First-principles data

We ran r²SCAN+D3(BJ) on Sc2InN3 (#12) and found that its calculated band gap is 1.87 eV.

We ran r2SCAN on the (110) surface of CsCl-type TlI (Pm-3m) (8.9 Å film) and found that its calculated band gap is 2.09 eV. Experimentally, bulk TlI (Cmcm) has a band gap of 2.8 eV.

When the (0001) face of hcp In (#194) (10.5 Å slab) is calculated with PBEsol, the calculated band gap is 0.00 eV. In the lab, bulk In (I4/mmm) shows a band gap of 0 eV (a metal, no gap).

We ran HSE06@PBE on the (11-20) face of CuPt-type InAlP2 (6.1 Å slab) and found that its calculated band gap is 1.30 eV. In the lab, In0.5Al0.5P (zincblende random alloy, F-43m) shows a smallest direct gap of 2.6 eV (film, low-temperature optical absorption).

When the (100) face of Al2Cd (#139) (10.6 Å slab) is calculated with PBEsol, the calculated band gap is 0.00 eV.

We ran WC on Nb6AlSn (#200) and found that its calculated band gap is 0.00 eV.

We ran HSE06@PBE on the (100) face of Cd3SeS2 (#44) (6.3 Å slab) and found that its calculated band gap is 2.52 eV.

When the (110) surface of SnSiO4 (I41/amd) (11.6 Å film) is calculated with r2SCAN, the calculated band gap is 2.31 eV.

We ran HSE06@PBE on the (100) face of Ge2Si (#12) (17.8 Å thick hydrogen-passivated film) and found that its calculated band gap is 1.34 eV.

We ran PBEsol on LiAgFeNi3O8 (#160) and found that its calculated band gap is 0.00 eV.

When the (010) face of W2Si3Ge (#38) (6.9 Å slab) is calculated with PBEsol, the calculated band gap is 0.00 eV.

When the (11-20) face of GaAl2SbAs2 (#156) (6.3 Å slab) is calculated with PBE, the calculated band gap is 0.23 eV.

When La4CuNiO8 (#65) is calculated with PBEsol, the calculated band gap is 0.00 eV.

When the (10-10) face of CsNiCl3-type CsCdBr3 (13.2 Å slab) is calculated with r2SCAN, the calculated band gap is 3.73 eV. In the lab, bulk CsCdBr3 (P63/mmc) shows an optical gap of 4.1 eV (experimental value quoted from earlier work).

We ran HSE06 on Mg3ZnS4 (#215) and found that its calculated band gap is 4.01 eV.

When SnSi3 (#51) is calculated with revPBE, the calculated band gap is 0.00 eV.

We ran LDA on Pd2GeSi (P21/m) and found that its calculated band gap is 0.00 eV.

We ran WC on the (10-10) surface of wurtzite GaN (P63mc) (8.3 Å film) and found that its calculated band gap is 1.51 eV. Measurements on bulk GaN (wurtzite, P63mc) find a band gap of 3.4 eV (at Γ).

When the (11-20) face of TaNbC2 (#187) (5.6 Å slab) is calculated with r2SCAN, the calculated band gap is 0.00 eV.

We ran PBE on the (110) face of CsRbFCl (#99) (6.3 Å slab) and found that its calculated band gap is 4.64 eV.

When In4AlGa3S3Se5 (#6) is calculated with LDA, the calculated band gap is 0.68 eV.

We ran HSE06 on the (100) face of InAl2P2As (#44) (8.0 Å slab) and found that its calculated band gap is 2.02 eV.

We ran HSE06@PBE on the (10-10) face of Ge3Si (#186) (13.9 Å thick hydrogen-passivated film) and found that its calculated band gap is 1.22 eV.

We ran r2SCAN on a sheet of InGa2Te3 and found that its calculated band gap is 1.79 eV.